Simulation summary

formula  symmetry  case  functional  result  expt.
Al$_3$As$_2$P  Imm2  -  DFT (LDA)  unit-cell edge length a 3.937 Å; cell length b 11.81 Å; c-axis lattice parameter 5.568 Å  -
indium gallium phosphide InGa$_2$P$_3$  Cm  Zn$_{Ga}$ defect (site 1 of 4), 25% Zn substitution  DFT-PBEsol  unit-cell edge length a 14.63 Å; cell length b 3.904 Å; c-axis lattice parameter 9.441 Å; ⟨d$_{NN}$⟩ (dopant site, 4-fold coordination) 2.352 Å; relative change in volume per atom -0.858 %  -
Ni2Si  Pnma  -  DFT-PBEsol  unit-cell edge length a 4.907 Å; cell length b 3.703 Å; c-axis lattice parameter 7.011 Å; density 7.585 g/cm3; average distance from each atom to its closest neighbor 2.302 Å; shortest interatomic contact 2.292 Å  a = 5.001, b = 3.727, c = 7.054 Å (powder, Guinier X-ray diffraction, on the paper's own axes), density = 7.4 g/cm³ (300 K)
ordered Hf$_{0.2}$Zr$_{0.8}$N  R$\bar{3}$m  B$_{N}$ defect (site 3 of 3), 20% B substitution  DFT-PBEsol  unit-cell edge length a 3.256 Å; c-axis lattice parameter 39.81 Å; ⟨d$_{NN}$⟩ (dopant site, 6-fold coordination) 2.334 Å; relative change in volume per atom 4.020 %  -
WMoN2  P3m1  S substituting for N (site 1 of 8), 12.5% S  DFT-r2SCAN  unit-cell edge length a 2.873 Å; c-axis lattice parameter 23.74 Å; ⟨d$_{NN}$⟩ (dopant site, 6-fold coordination) 2.498 Å; relative change in volume per atom 4.975 %  -
ordered AlP$_{0.5}$As$_{0.5}$  P3m1  C$_{P}$ defect (site 1 of 3), site fraction 1/12  DFT-PBEsol  unit-cell edge length a 3.898 Å; c-axis lattice parameter 19.27 Å; ⟨d$_{NN}$⟩ (dopant site, 4-fold coordination) 2.024 Å; relative change in volume per atom -2.254 %  -
BiSbSeTe$_2$  P2$_1$/m  As$_{Te}$ defect (next to 2 Bi and 1 Sb), 12.5% As substitution  PBE+D3(BJ)  unit-cell edge length a 7.268 Å; cell length b 4.200 Å; c-axis lattice parameter 10.06 Å; ⟨d$_{NN}$⟩ (dopant site, 3-fold coordination) 2.807 Å; relative change in volume per atom -3.058 %  -
O$_4$Se$_2$Si$_3$  C2  B$_{Si}$ defect (4-fold site), site fraction 1/9  DFT-PBE  unit-cell edge length a 5.285 Å; cell length b 10.40 Å; c-axis lattice parameter 5.843 Å; ⟨d$_{NN}$⟩ (dopant site, 2-fold coordination) 1.417 Å; relative change in volume per atom -1.975 %  -
ordered Ba$_{0.5}$Sr$_{0.5}$TiO$_3$  I4mm  -  DFT-PBEsol  unit-cell edge length a 5.557 Å; c-axis lattice parameter 7.955 Å  -
yttrium scandium indium nitride YSc$_2$InN$_4$  I$\bar{4}$m2  -  DFT-PBEsol  unit-cell edge length a 4.628 Å; c-axis lattice parameter 9.241 Å  -
palladium nickel silicide PdNiSi$_4$  R$\bar{3}$m  -  DFT-PBEsol  unit-cell edge length a 3.938 Å; c-axis lattice parameter 19.42 Å  -
yttrium orthotantalate (YTaO$_4$)  F222  -  DFT-PBE  unit-cell edge length a 5.681 Å; cell length b 5.682 Å; c-axis lattice parameter 11.15 Å; density 6.162 g/cm3; average distance from each atom to its closest neighbor 2.028 Å; mean nearest-neighbour (NN) distance of tantalum for a coordination number of 6 2.013 Å  YTaO4 (phase not stated): density = 7.5 g/cm³ (Nb-activated phosphor)
AsB$_2$Sb  R3m  -  DFT-PBE  unit-cell edge length a 3.577 Å; c-axis lattice parameter 17.55 Å  -
C$_4$Si$_3$Ta  P3m1  Sc$_{Ta}$ defect, site fraction 1/4  DFT-PBE  unit-cell edge length a 3.164 Å; c-axis lattice parameter 10.67 Å; ⟨d$_{NN}$⟩ (dopant site, 4-fold coordination) 2.146 Å; relative change in volume per atom 0.593 %  -
CoNi3Al4  P4/mmm  under +1.5% of biaxial strain in the (001) plane  DFT-PBEsol  unit-cell edge length a 4.099 Å; c-axis lattice parameter 5.595 Å  -
ordered W$_{0.75}$Mo$_{0.25}$S$_{0.5}$Se$_{1.5}$  P3m1  -  PBE+D3(BJ)  unit-cell edge length a 3.243 Å; c-axis lattice parameter 25.18 Å  -
lanthanum lutetium oxide (LaLuO$_3$)  P3m1  -  DFT-PBE  unit-cell edge length a 3.754 Å; c-axis lattice parameter 5.999 Å; density 8.209 g/cm3; average distance from each atom to its closest neighbor 2.263 Å; shortest interatomic contact 2.117 Å  -
ruthenium nickel silicide RuNiSi$_4$  Cmmm  Pt$_{Ru}$ defect, +3% biaxial strain in the (110) plane (cubic {100}), 1 in 4 substituted  DFT-PBE  unit-cell edge length a 5.323 Å; cell length b 5.655 Å; c-axis lattice parameter 5.846 Å; ⟨d$_{NN}$⟩ (dopant site, 8-fold coordination) 2.526 Å; relative change in volume per atom 0.714 %  -
cadmium zinc telluride CdZn$_2$Te$_3$  P3m1  Au$_{Zn}$ defect (site 1 of 2), site fraction 1/8  DFT-r2SCAN  unit-cell edge length a 4.411 Å; c-axis lattice parameter 10.96 Å; ⟨d$_{NN}$⟩ (dopant site, 4-fold coordination) 2.724 Å; relative change in volume per atom 0.186 %  -
TaNbN2  Cmc21  -  DFT-r2SCAN  unit-cell edge length a 5.762 Å; cell length b 5.889 Å; c-axis lattice parameter 5.100 Å  -
ErPt$_5$ intermetallic  Cmmm  -  DFT-PBEsol  unit-cell edge length a 5.280 Å; cell length b 9.162 Å; c-axis lattice parameter 4.392 Å; density 17.86 g/cm3; average distance from each atom to its closest neighbor 2.720 Å; mean nearest-neighbour (NN) distance of erbium for a coordination number of 18 3.308 Å  -
orthorhombic nickel monogermanide  -  -  DFT-PBE  unit-cell edge length a 5.391 Å; cell length b 3.482 Å; c-axis lattice parameter 5.836 Å; density 7.963 g/cm3; average distance from each atom to its closest neighbor 2.352 Å; shortest interatomic contact 2.352 Å  a = 5.381, b = 3.428, c = 5.811 Å (diffraction, on the paper's own axes)
marcasite-type ruthenium diantimonide  Pnnm  -2.4% biaxial strain in the (001) plane  DFT-PBE  unit-cell edge length a 5.874 Å; cell length b 6.581 Å; c-axis lattice parameter 3.272 Å  RuSb2 (Pnnm): a = 5.951, b = 6.674, c = 3.179 Å (X-ray diffraction, on the paper's own axes)
CdZnSSe  Pmm2  Cu substituting for Zn, under +0.75% of biaxial strain in the (100) plane ({100} on the underlying tetragonal axes), 1 in 8  DFT-PBEsol  unit-cell edge length a 3.944 Å; cell length b 4.085 Å; c-axis lattice parameter 5.830 Å; ⟨d$_{NN}$⟩ (dopant site, 4-fold coordination) 2.346 Å; relative change in volume per atom -0.617 %  -